Calculated properties

We ran r²SCAN on the point defect As<sub>Sn</sub> in K<sub>2</sub>NbO<sub>6</sub>Sn (#225) (1 of 4 replaced) and found that its density of states within about 0.4 eV of the Fermi energy is 0.408 states/eV per atom.
When the (10-10) surface of SrTe (P63/mmc) (8.0 Å film) is calculated with HISS+SOC, the electron affinity is 2.76 eV. In experiments on SrTe (Fm-3m), the electron affinity is 2.4 eV (temperature dependence of conductivity and thermionic emission).
We ran LDA on Ag<sub>2</sub>SrZn (11-20) (#160) (slab thickness = 4.5 Å) and found that its density of states within about 0.2 eV of the Fermi energy is 0.342 states/eV per atom.
We ran GGA-PBEsol on rocksalt InN and found that its density of states within about 0.4 eV of the Fermi energy is 0.146 states/eV per atom, its isotropic shear modulus μ (Hill approximation) is 104.7 GPa, its Hill-averaged Young's modulus is 262.9 GPa, its C<sub>11</sub> is 287.8 GPa, its C<sub>12</sub> is 124.7 GPa and its C<sub>44</sub> is 123.8 GPa.
When AuLa (#62) is calculated with rMS-RPBEl (remark: doubtful: it includes the strain energy of another functional's geometry), the formation energy from the elements is -0.87 eV atom⁻¹.
We ran MS-PBEl on a (001) film of NiCuTe (about 12 Å thick (on the ordered crystal's own axes), with Ag for the outermost Cu) and found that its E<sub>vac</sub> − E<sub>F</sub> is 4.05 eV.
When a neutral missing Tl atom (V<sub>Tl</sub>) (site 1 of 2) in FrTl<sub>3</sub>I<sub>4</sub> (Cmmm) (32-atom simulation cell) is calculated with GGA-PBEsol (remark: doubtful: the moment doesn't fit the electron count, so bands are partly filled on this k-mesh), the total magnetization of the cell is 0.715 Bohr magnetons and the maximum site-projected spin moment is 0.068 Bohr magnetons.
When Ba<sub>5</sub>Sr<sub>4</sub> (#139) is calculated with HSE, the density of states within about 0.4 eV of the Fermi energy is 1.240 states/eV per atom.
When the point defect S<sub>I</sub> (site 2 of 3) in I<sub>2</sub>Sn (#12) (1 of 18 replaced) is calculated with r2SCAN+rVV10 (remark: doubtful: the moment doesn't fit the electron count, so bands are partly filled on this k-mesh), the computed largest gap near E<sub>F</sub> is 1.604 eV and the computed highest occupied to lowest unoccupied eigenvalue gap is 0.000 eV. When undoped I2Sn (C2/m) is measured, the band gap is 2.4 eV.
We ran GGA-PBEsol on AuMgSr<sub>2</sub> (#123) and found that its V/N is 30.6 Å^3/atom.
We ran SCAN+rVV10 on AuBiCaSe<sub>3</sub> (100) (#11) (slab thickness = 15.1 Å) and found that its ionization potential is 4.94 eV.
We ran HSE on Ba<sub>2</sub>O<sub>5</sub>RbTa (#71) and found that its lattice parameter a is 4.061 Å, its unit-cell edge length b is 6.532 Å, its c is 12.03 Å, its calculated density is 6.462 g/cm^3, its mean NN distance is 2.274 Å and its minimum interatomic distance is 1.998 Å.
We ran HSEsol on Ag<sub>9</sub>Cu (101) (#123) (slab thickness = 8.5 Å) and found that its computed band gap is 0.00 eV.
We ran HSE on the (11-20) surface of PrAlH6 (R-3m) (6.3 Å film) and found that its computed band gap is 3.38 eV.
When Ni4AgCu4Sn3 (Cm) is calculated with HSE, the density of states within about 0.4 eV of the Fermi energy is 0.323 states/eV per atom.
We ran r²SCAN on a (10-10) thin film of Ni<sub>2</sub>SiZr (thickness: approx. 10 Å, indexing: ordered cell, substitution: Ru for outermost Ni) and found that its E<sub>vac</sub> − E<sub>F</sub> is 3.92 eV.
We ran PBEsol+SOC on the (110) surface of Fe3Pd5 (P4/mmm) (3.8 Å film) and found that its E<sub>vac</sub> − E<sub>F</sub> is 4.89 eV.
We ran r²SCAN on a neutral N-on-C antisite in Ti2Nb3CN4 (P-6m2) (40-atom cell) and found that its mean outward displacement of first-shell atoms from the defect site is -0.001 Å and its greatest distance moved by any host atom is 0.025 Å.
We ran r²SCAN on CoCu<sub>2</sub>Ru (#123) (remark: doubtful) and found that its K<sub>0</sub> is 193 GPa.
When the (110) surface of CoPtSi (F-43m) (5.8 Å film) is calculated with GGA-PBEsol, the total magnetic moment per atom is 0.24 μB/atom.
We ran r²SCAN on a neutral S vacancy in Pb2STe (P-1) (32-atom cell) and found that its mean outward displacement of first-shell atoms from the defect site is 0.045 Å and its greatest distance moved by any host atom is 0.277 Å.
We ran GGA-PBEsol on the point defect Ga<sub>Al</sub> in AlN<sub>3</sub>Sc<sub>4</sub> (#194) (doped with 25% gallium) and found that its density of states within about 0.4 eV of the Fermi energy is 0.272 states/eV per atom.
We ran GGA-PBEsol on CaCu<sub>2</sub>Ge (#194) and found that its lowest ω<sub>opt</sub>(Γ) (< 0 if imaginary) is 54.26 cm⁻¹.
We ran PET-OMAD-S (machine-learned potential) on ordered YTa<sub>0.5</sub>Nb<sub>1.5</sub>Ge<sub>2</sub> (#21) and found that its K<sub>0</sub> is 125 GPa.